Computed values

tetragonal Pd5CdAs (P4/mmm), Cd_i^×, 28-atom host supercell, chemical potentials taken from the elemental phases by PET-OMAD-S (machine-learned potential) -> defect formation energy 0.85 eV
Ga4AlAs5 (Cm), (010) surface, 4.1 Å film by GGA-PBE -> ionization energy 5.33 eV
orthorhombic ordered Ge0.125Si0.875 (Pmm2), P_Ge, on 1 of 4 sublattice sites by r2SCAN meta-GGA -> computed widest gap near the Fermi level 0.665 eV, computed gap between filled and empty levels 0.000 eV
Ga2AlAs3, (11-20) film, about 8 Å thick ({110} on the underlying cubic axes), with Sb for the outermost As by GGA-PBEsol -> electron affinity 4.10 eV
orthorhombic NiSi (Pnma), (001) surface plane, thickness t = 5.5 Å by GGA-PBE -> density of states within about 0.2 eV of the Fermi level 0.577 states/eV per atom
orthorhombic ordered Si0.5Sn0.25Ge0.25 (Pmm2) by r2SCAN meta-GGA -> volume 24.1 Å³/atom
orthorhombic NbWS3Se (Pmm2) by SCAN -> density of states within about 0.4 eV of the Fermi level 0.370 states/eV per atom
m-ZrO2 by GGA-PBEsol -> volume 11.6 Å³/atom; vs observed: volume = 11.72 Å³/atom (diffraction)
orthorhombic Ta2Mo (Fmmm) by SCAN (remark: doubtful: it includes the strain energy of another functional's geometry) -> energy of formation -0.07 eV/atom
argutite (GeO2), (001) surface plane, thickness t = 5.8 Å by PBE0@PBE -> electron affinity 5.17 eV
hexagonal Ag3Sn (P-6m2), Bi_Sn, with 11.1% bismuth by DFT-LDA -> lattice constant a 3.025 Å, lattice constant c 9.235 Å, mean distance from the doped site to its 12 nearest neighbours 3.042 Å, change in volume per atom 1.289 %
trigonal Li2AuP (P-3m1), Au_P^×, 72-atom supercell, +1.2% in-plane biaxial strain, (0001)-oriented in the ordered crystal's frame by GGA-PBEsol -> mean outward shift of the defect site's first shell of neighbours 0.058 Å, largest shift of a host atom 0.217 Å
rhombohedral GeTe, (11-20) surface plane, thickness t = 8.3 Å by r2SCAN meta-GGA -> ionization energy 4.69 eV
3R-CuInO2, Cu_i^×, (0001) biaxial strain ε = -2%, 28-atom cell, relative to the pure elements by revPBE (remark: doubtful: it includes the strain energy of another functional's geometry) -> defect formation energy 2.44 eV
Hf3Co2Ge3 (Cmcm) by GGA-PBE -> density of states within about 0.4 eV of the Fermi level 0.696 states/eV per atom
trigonal In3NPAs (P3m1) by GGA-PBEsol -> lattice constant a 3.981 Å, lattice constant c 9.941 Å, density 5.652 g/cm³, mean distance to the nearest neighbour 2.368 Å, shortest distance between two atoms 2.154 Å
rhombohedral HfNbC2 (R-3m), Mo_Nb, on 1 of 7 sublattice sites by PET-OMAD-S (machine-learned potential) -> substitution energy 1.47 eV
tetragonal BaCr2As2 (I4/mmm) by GGA-PBEsol (remark: not the ground state) -> lattice constant a 3.961 Å, lattice constant c 13.03 Å, density 6.354 g/cm³, mean distance to the nearest neighbour 2.602 Å, shortest distance between two atoms 2.408 Å; vs observed: a = 3.963, c = 13.6 Å (tetragonal ThCr2Si2 type, literature experimental lattice parameter)
hexagonal ordered NiP0.5As0.5 (P-6m2), (11-20) surface plane, thickness t = 3.5 Å by GGA-PBE (remark: doubtful: it includes the strain energy of another functional's geometry) -> surface energy 0.68 J/m2
HfC, (110) film, about 14 Å thick, with Zr for the outermost Hf by DFT-LDA -> computed band gap 0.00 eV
trigonal ordered In0.5Ga0.5P (P3m1), (11-20) surface plane, thickness t = 8.0 Å by r2SCAN+D3(BJ) -> ionization energy 5.63 eV
ZrGe (Pnma), (100) surface, 3.5 Å film by GGA-PBE -> mean distance to the nearest neighbour 2.673 Å, distance between the film's outermost nuclei 1.893 Å, shortest distance between two atoms 2.673 Å
TiTaC2 (R-3m) by GGA-PBEsol -> lattice constant a 3.097 Å, lattice constant c 15.12 Å
w-BN (P63mc), (11-20) surface, 7.6 Å film by GGA-PBE -> surface energy 2.17 J/m2
trigonal ordered In0.125Ga0.875Se (P3m1), Li_i^×, 48-atom host supercell, chemical potentials taken from the elemental phases by MACE-MPA-0+D3(BJ) (machine-learned potential) -> defect formation energy -1.36 eV
rhombohedral Ag2Cu3Cl4Br (R3m) by GGA-PBE -> energy of formation -0.40 eV/atom
trigonal GaBP2 (P3m1), (11-20) surface plane, thickness t = 8.8 Å by PBE+D3(BJ) -> electron affinity 4.33 eV
In3AlGa2Se4Te2, 2D sheet by r2SCAN meta-GGA (remark: doubtful) -> ionization energy 5.56 eV
Zr2Fe (I4/mcm) by GGA-PBEsol -> lattice constant a 6.177 Å, lattice constant c 5.649 Å, density 7.344 g/cm³, mean distance to the nearest neighbour 2.673 Å, shortest distance between two atoms 2.673 Å; vs observed: a = 6.369, c = 5.591 Å (powder X-ray diffraction)
beta-Si3N4, (0001) surface plane, thickness t = 5.8 Å by GGA-PBEsol -> electron affinity 3.92 eV; vs observed: Si3N4 (amorphous): electron affinity = 2.1 eV
orthorhombic InGaPAs (Pmn2_1), (100) surface plane, thickness t = 8.3 Å by PW91 (remark: doubtful: it includes the strain energy of another functional's geometry) -> surface energy 0.56 J/m2
rhombohedral VSiC2 (R3m), (11-20) surface plane, thickness t = 7.7 Å by GGA-PBE -> density of states within about 0.2 eV of the Fermi level 0.391 states/eV per atom